DFT results

Bi2AlN3 (P-3m1), at 3 GPa by PBEsol => lowest ω_opt(Γ) (< 0 if imaginary) 62.59 cm^-1
Ag3Bi (#25) by r2SCAN => formation energy from the elements 0.13 eV per atom
CuCrO2 (#166), at p = 6 GPa by optB88-vdW (remark: doubtful: the cell isn't fully relaxed) => mean density of states in a window of roughly ±0.2 eV centred on E_F 0.672 states/eV per atom, mean Fermi speed 2.918 10⁵ m/s, degree of spin polarisation around E_F 15.85 %, highest spin moment of any atom 1.230 μB; vs lab value: CuCrO2 (R-3m): ordered moment = 2.8 μB (for Cr, give or take 0.2, the largest moment of an elliptical helix, at 5 K, by neutron diffraction, on a single crystal)
In2AlP3 (#9) by revTPSS => computed lowest direct bandgap 1.585 eV
ordered CuIn0.5Al0.5Se2 (#82), [100] axis strained uniaxially by +1.5% by PBEsol => computed lowest direct bandgap 0.249 eV
In2B3N4P (#160) by PET-OMat-S (machine-learned potential) (remark: doubtful: it includes the strain energy of another functional's geometry) => formation energy from the elements -0.14 eV per atom
TiSiO4 (#109) by SevenNet-0+D3(BJ) (machine-learned potential) => lowest ω_opt(Γ) (< 0 if imaginary) 153.8 cm^-1
MgCdZnTe3 (#156) by PBEsol (remark: doubtful) => mean electronic dielectric constant ε_∞ 7.878, isotropically averaged refractive index n(λ → ∞) 2.807
Sr3Te2O9 (#167) by LDA (remark: doubtful) => formation energy from the elements -2.30 eV per atom
YScTa2O8 (#5) by r2SCAN (remark: doubtful: it includes the strain energy of another functional's geometry) => formation energy from the elements -3.50 eV per atom
rock-salt SiC (#225), (001) biaxial strain, ε = +3% by PBE => mean density of states in a window of roughly ±0.2 eV centred on E_F 0.158 states/eV per atom, mean Fermi speed 5.410 10⁵ m/s, E(ε) − E(0) 17.17 meV per atom, average in-plane normal stress (+ tensile, − compressive) 9.992 GPa
Sc3InGa2N6 (P3m1), -3.6% biaxial strain in the (0001) plane, other dimensions held by r2SCAN => mean nearest-neighbour (NN) spacing 2.146 angstrom, minimum distance from Sc to its nearest neighbors 2.169 angstrom, longest center-to-vertex distance in the Sc coordination polyhedron 2.188 angstrom
SbP4TaO10 (#7), (010) biaxial strain, ε = -1% by HSE06+D3(BJ) => computed energy gap 2.62 eV
SnSi2O6 (#21), lattice fixed to that of GeSi2O6 by r2SCAN => conduction-band effective mass 0.62 m_0
K2MnF4 (I4/mmm), +0.75% uniaxial strain along [110] by PBEsol => average lateral strain -0.255 %
HfNF (F-43m), -3.6% uniaxial strain along [111], other dimensions held by PBEsol => total (electronic + ionic) dielectric constant 25.5
CaZnF4 (P4/mmm) by PBE => total (electronic + ionic) dielectric constant 17.5
ordered Ba0.5Sr0.5ZrO3 (#25), (001) biaxial strain, ε = -0.75% by rigid-ion Morse (force field) (remark: doubtful) => E(ε) − E(0) 2.279 meV per atom, average in-plane normal stress (+ tensile, − compressive) -3.413 GPa
In3Te4 (#227) by LDA => volume 33.0 Å³ per atom
LiBS2 (#122) by PBE (remark: without LO-TO splitting) => maximum zone-center phonon frequency (no LO-TO splitting) 670 cm^-1
Ag2Co2AlGaO6 (Pmm2), -1.2% biaxial strain in the (001) plane by CHGNet 0.3.0 (machine-learned potential) (remark: not the ground state; doubtful: it relaxed to a cell whose proportions differ from the given one's by over 8%) => E(ε) − E(0) 2.288 meV per atom, average in-plane normal stress (+ tensile, − compressive) -2.305 GPa
Mg6S4SeTe (#156) by PBEsol => computed lowest direct bandgap 1.140 eV
Ti4Y2O9 (#146) by PBEsol => calculated density 5.262 g/cm^3, mean nearest-neighbour (NN) spacing 2.009 angstrom, a-axis lattice constant 5.820 angstrom, cell parameter along the c axis 16.57 angstrom, average Ti-site bond length (first coordination sphere) 2.140 angstrom
HfSnSi2O8 (#119) by PBE => bulk modulus B_0 198 GPa